Calculated properties

formula, space group, system, functional, result, experiment
Ba4NiBiO8, Cmmm, +4.5% uniaxial strain along [001], DFT-PBEsol, "density of states within about 0.4 eV of the Fermi level 0.321 states/eV per atom; energy relative to the unstrained cell 13.27 meV/atom; uniaxial stress, positive in tension 5.946 GPa", -
rhombohedral Zn₄STe₃, R3m, -, DFT-PBEsol, formation energy -0.45 eV/atom, -
tetragonal FeI₄, I4̄2m, -, r2SCAN+D3(BJ), density of states within about 0.2 eV of the Fermi level 0.814 states/eV per atom; spin polarisation near the Fermi level 78.15 %; largest spin moment on one atom 3.552 μB, -
trigonal Cs₂LiVI₆, P3̄m1, +3% uniaxial strain along [0001], DFT-PBEsol, volume 38.5 Å³/atom, -
monoclinic Li₄CrFe₃O₈, P2/m, -, DFT-r2SCAN, shortest distance from Li to its first shell of neighbours 2.118 Å; longest distance from Li to its first shell of neighbours 2.154 Å, -
rhombohedral Cr₂Hf₂C₃, R3m, -, PET-OMat-S (machine-learned potential), shear modulus (Hill average) 75.94 GPa; Young's modulus (Hill average) 202.0 GPa; elastic constant C11 324.0 GPa; elastic constant C12 121.3 GPa; elastic constant C13 150.0 GPa; elastic constant C33 294.8 GPa, -
tetragonal PdNiSn₂, P4mm, +4.5% biaxial strain in the (001) plane, DFT (LDA), density of states within about 0.2 eV of the Fermi level 0.479 states/eV per atom; mean Fermi velocity 5.037 10⁵ m/s, -
NiO2, I41/amd, -, r2SCAN+rVV10, density 5.196 g/cm³; mean distance to the nearest neighbour 1.822 Å; lattice constant a 3.642 Å; lattice constant c 8.742 Å; shortest distance from Ni to another atom 1.822 Å, -
trigonal AuNi₈CuSn₂, P3m1, -, AM05, calculated band gap 0.00 eV, -
NbMoTi2O8, C222, -, DFT-PBEsol, volume 12.0 Å³/atom, -
V2Pt3, Immm, -, RPA@r2SCAN, formation energy -0.60 eV/atom, -
rhombohedral InAlO₃, R3c, "-1.5% biaxial strain in the (0001) plane, other dimensions held", evGW@r2SCAN, calculated band gap 5.15 eV, -
hexagonal NaCuSe, P6₃/mmc, -, PBE0-1/3, volume 20.1 Å³/atom, NaCuSe (P4/nmm): volume 19.11 Å³/atom (diffraction)
rhombohedral Bi₃S₄, R3̄m, -, DFT (LDA), volume 24.7 Å³/atom, -
monoclinic Ga₄Se₃S, Cm, -, r2SCAN+D3(BJ), hole mass (harmonic mean over directions) 0.360 m_e, -
tetragonal Ti₈N, P4₂/mnm, -, DFT-HSE06, calculated band gap 0.00 eV, -